First-principles data

When rock-salt TaC in Fm-3m is calculated with AM05, the density of states within about 0.2 eV of the Fermi energy is 0.308 states/eV per atom and the mean magnitude of the group velocity on the Fermi surface is 9.788 10⁵ m/s.
When Sn₃S₂Se₄ in R3 is calculated with GW (G0W0 from PBE), the calculated band gap is 1.08 eV.
We ran PBE on In₃B₂P₃Sb₂ in R3m (under 4 GPa pressure) and found that its density of states within about 0.2 eV of the Fermi energy is 0.256 states/eV per atom.
When Cs₂AuPBr₆ in P4/mmm is calculated with PBEsol, the formation energy per atom is -1.01 eV atom⁻¹.
When PdMoTe₄ in P3̄m1 (under 2 GPa pressure) is calculated with PBE, the density of states within about 0.2 eV of the Fermi energy is 0.618 states/eV per atom.
We ran PBE+D3(BJ) on Mo2SSe3 in P-3m1 (+0.75% biaxial strain in the (0001) plane) and found that its conduction-band effective mass is 0.62 mₑ.
When RbCa₂AsSe in I4̄m2 is calculated with PET-OMAD-S+D3(BJ) (machine-learned potential), the frequency of the lowest Γ-point optical mode (negative values denote imaginary frequencies) is 34.51 cm^-1.
We ran r²SCANh on In2Ga3PAs4 in R3m and found that its calculated Eg (direct) is 0.901 eV.
When GaAlN₂ in Pm is calculated with SevenNet-0+D3(BJ) (machine-learned potential), the V/N is 11.0 A^3/atom.
When AlBNSb in P3m1 is calculated with LAK, the V/N is 14.9 A^3/atom.
When a sheet of PbHgSe2 (+1.5% biaxial strain in its plane) is calculated with r2SCAN (remark: without LO-TO splitting), the highest optical phonon frequency at Γ is 155 cm^-1.
When LaBiO₃ in R3c (ε_[0001] = -1%, uniaxial) is calculated with HSE06@PBE, the calculated Eg (direct) is 4.442 eV.
When CdSbGaS₄ in I4̄ is calculated with PET-OMAD-S (machine-learned potential), the frequency of the lowest Γ-point optical mode (negative values denote imaginary frequencies) is 46.49 cm^-1.
When Ti3CoPd2Ge3 in Amm2 (+1% uniaxial strain along [100]) is calculated with PBE, the lattice parameter a is 3.769 angstrom, the lattice constant b is 11.43 angstrom, the unit cell dimension c is 6.358 angstrom, the ρ_calc is 7.680 g/cm^3, the ⟨dNN⟩ is 2.494 angstrom and the minimum first-shell distance around Pd is 2.496 angstrom.
We ran SCAN on Sr₄Nb₂O₉ in P3̄m1 (lattice fixed to that of Ba₄Nb₂O₉) and found that its conduction-band effective mass is 0.81 mₑ.
We ran r2SCAN on CaPb₂ in P6₃/mmc ((0001)-plane biaxial strain: -3%, cell clamped out of plane) and found that its ⟨dNN⟩ is 3.223 angstrom, its minimum first-shell distance around Ca is 3.464 angstrom and its longest Ca bond length in the first coordination shell is 3.733 angstrom.
When W2SeTe3 in P-3m1 (P-3m1 order with 20% unlike pairs) is calculated with optB88-vdW (remark: doubtful: it includes the strain energy of another functional's geometry), the formation energy per atom is -0.06 eV atom⁻¹.
When TaSi₄C₅ in P3m1 ((0001) plane strained biaxially by +1.5%) is calculated with GFN1-xTB (tight binding), the V/N is 12.1 A^3/atom.
When Th5Sn3 (P63/mcm) is measured, the formation enthalpy is -510 kJ/mol, or -0.661 eV per atom (give or take 0.021, by direct synthesis calorimetry). When Th₅Sn₃ in P6₃/mcm is calculated with SevenNet-l3i5 (machine-learned potential), the formation energy per atom is -0.49 eV atom⁻¹.
When ZrNi₃ in Pm3̄m (lattice fixed to that of TiNi₃) is calculated with SevenNet-l3i5 (machine-learned potential), the Voigt–Reuss–Hill shear modulus is 76.41 GPa, the E_VRH is 212.2 GPa, the elastic stiffness coefficient c11 is 390.7 GPa, the elastic stiffness coefficient c12 is 281.2 GPa, the elastic stiffness coefficient c44 is 95.54 GPa and the VRH Poisson's ratio is 0.389.
When ZnSiN₂ in P3m1 ((0001) plane strained biaxially by +1.2%) is calculated with GLLB-SC, the calculated Eg (direct) is 1.676 eV.
When half-Heusler YNiBi is calculated with PBEsol (remark: doubtful), the calculated Eg (direct) is 0.753 eV.
We ran PBEsol on fluorite-type PtAl2 in Fm-3m (+2% biaxial strain in the (001) plane, other dimensions held) and found that its density of states within about 0.2 eV of the Fermi energy is 0.403 states/eV per atom, its mean magnitude of the group velocity on the Fermi surface is 9.754 10⁵ m/s, its strain energy Es is 12.26 meV atom⁻¹ and its half-trace of the in-plane stress tensor (compression negative) is 5.525 GPa.
We ran r2SCAN on Li₂TaNbS₆ in R3 and found that its orientationally averaged effective hole mass (harmonic average) is 0.719 mₑ.